Calculations on LaAsO₄ (lanthanum orthoarsenate) in P2₁/c with r2SCAN+rVV10 yield a bulk modulus B0 of 118 GPa.
With DFT (r2SCAN), we obtain for Lu2Ir3B6 in Cmmm a D_calc of 12.93 g/cm³, an energy above the convex hull of competing phases of 15 meV per atom, a cohesive energy Ec of 6.81 eV atom⁻¹ and a N(EF) of 0.22 per eV per atom.
With G₀W₀@r2SCAN, we obtain for NaMgAs in P4/nmm a calculated G0W0 band gap of 2.39 eV.
Calculations on V₆GaSi in Pm-3 with DFT (r2SCAN) yield a D_calc of 6.39 g/cm³, an energy above the convex hull of competing phases of 27 meV per atom, a cohesive energy Ec of 4.81 eV atom⁻¹ and a N(EF) of 1.01 per eV per atom.
Calculations on beta-triberyllium dinitride with r2SCAN+rVV10 yield a shear elastic modulus of 190 GPa and a Young's modulus of elasticity of 445 GPa.
With r2SCAN+rVV10, we obtain for the (121) surface of Hf3Ge in P42/n a surface energy per unit area of 2.35 J m⁻².
Calculations on ordered BiSbTe₁.₅Se₁.₅ in R3m with r2SCAN+D4 yield a bulk modulus B0 of 29 GPa.
With DFT (r2SCAN), we obtain for PbY₂O₂ in I4/mmm a mean atomic volume of 20.6 Å3/atom.
With DFT (r2SCAN), we obtain for the (10-1) surface of Sc6SiS5 in C2/m an Ead (intact NH₃, r2SCAN) of -0.92 eV.
Calculations on Y₂Si in Cmcm with DFT-PBEsol yield a D_calc of 4.58 g/cm³ and a N(EF) of 0.51 per eV per atom.
Calculations on Y₄ZrN₅ in I4/m with DFT (r2SCAN) yield a net spin moment of 0.00 Bohr magnetons per atom.
Calculations on a (112)-oriented surface of Bi₂O₂Se (bismuth oxyselenide) in I4/mmm with DFT (r2SCAN) yield a surface energy per unit area of 0.47 J m⁻².
With r2SCAN+rVV10, we obtain for La₂Ag₂Sn₃ in Cmcm an enthalpy of formation of -0.68 eV atom⁻¹.
Calculations on In₂GeTe in I-42d with hybrid DFT (HSE06) yield a calculated direct gap Eg^dir of 0.40 eV and a calculated band gap including spin-orbit coupling of 0.22 eV.
With hybrid DFT (HSE06), we obtain for CaLa₇Ta₈O₈N₁₆ in P1 a D_calc of 8.90 g/cm³ and an energy above the convex hull of competing phases of 81 meV per atom.
With DFT (r2SCAN), we obtain for WTc2P12 in C2/c an enthalpy of formation of -0.37 eV atom⁻¹.
Calculations on ZnBeTe₂ in P-4m2 (no spin) with HSEsol yield an enthalpy of formation of -0.52 eV atom⁻¹.
With DFT (r2SCAN), we obtain for interstitial N (Nᵢ) in CaLu₂O₄ in Pnma a binding energy of a single interstitial N atom of -4.04 eV, a volume change on inserting one N atom of 13.5 Å³ and a change in the cell's net magnetic moment due to a single nitrogen interstitial of 1 μB.
Calculations on ordered Sc₀.₇₅Ga₀.₂₅N in Pm-3m with r2SCAN+rVV10 yield a D_calc of 4.95 g/cm³, an energy above the convex hull of competing phases of 178 meV per atom, a cohesive energy Ec of 6.05 eV atom⁻¹ and a N(EF) of 0.00 per eV per atom.
Calculations on K₂CuNbSe₄ in Fddd with r2SCANh yield a calculated Eg of 2.51 eV.
With DFT (r2SCAN), we obtain for Be16Si16BiAs31 in C2 a highest hole effective mass in any crystal direction of 0.73 m0, a splitting between the top two valence bands at the VBM of 0.05 eV, a smallest energy separation to the next band among states near the valence band maximum of 0.01 eV and an energy separation between the VBM and the opposite-spin valence band edge of 0.00 eV.
With DFT (r2SCAN), we obtain for moganite (silicon(IV) oxide) in C2/c a mean atomic volume of 12.6 Å3/atom. In experiments on SiO2 (C2/c), the volume is 12.67 Å³/atom (298 K, diffraction).
Calculations on the (001) surface of Sr2CaTeO6 in P21/c with DFT (r2SCAN) yield a surface energy per unit area of 1.24 J m⁻².
With r2SCAN+rVV10, we obtain for IrAl₃₁Sb₈As₂₄ in R3m an enthalpy of formation of -0.44 eV atom⁻¹.
Calculations on CdSb₄Te₇ in P-3m1 with vdW-DF3-opt2 yield a net spin moment of 0.00 Bohr magnetons per atom.
Calculations on Eu₇Er₈TiTe₁₆ in R-3m with r2SCAN+rVV10 (remark: 4f moments left out) yield a maximum local magnetic moment of 6.90 μB, a net magnetization of 0.11 T, a modulus of the electron spin polarization P(EF) of 0.00 % and an energetic preference for ferromagnetism over the lowest-lying alternative ordering of -8 meV per magnetic atom.
Calculations on the GdFeO3-type YVO₃(121) surface with the study of adsorption in HSE06+D4 (starting from r2SCAN's structures) yield a ΔE_ads(H₂O) at the HSE06-D4 level of -1.27 eV, a ΔE_ads(NH₃) at the HSE06-D4 level of -1.45 eV and an E_ads(H₂O) − E_ads(NH₃) (HSE06+D4) of 0.19 eV.
With r2SCAN+rVV10, we obtain for Pt₃TlAs in P4mm a shear elastic modulus of 58 GPa and a Young's modulus of elasticity of 154 GPa.
With DFT (r2SCAN), we obtain for LaYAu₃ in Cmcm a net spin moment of 0.00 Bohr magnetons per atom.
With DFT (r2SCAN), we obtain for Ti3Cu3O in Fd-3m a maximum local magnetic moment of 0.26 μB, a net magnetization of 0.19 T, a modulus of the electron spin polarization P(EF) of 11 % and an energetic preference for ferromagnetism over the lowest-lying alternative ordering of 12 meV per magnetic atom.
With DFT (r2SCAN), we obtain for Gd₇BiNb₈O₃₂ in C2 a bulk modulus B0 of 142 GPa.
Calculations on Mn3WO6 in R-3 with r2SCANh yield a maximum local magnetic moment of 4.12 μB, a net magnetization of 0.00 T and an energetic preference for ferromagnetism over the lowest-lying alternative ordering of -21 meV per magnetic atom. In the lab, Mn3WO6 (Ni3TeO6-type, R3) shows an ordered moment of 4.2 μB (for Mn, 5 K, neutron powder diffraction).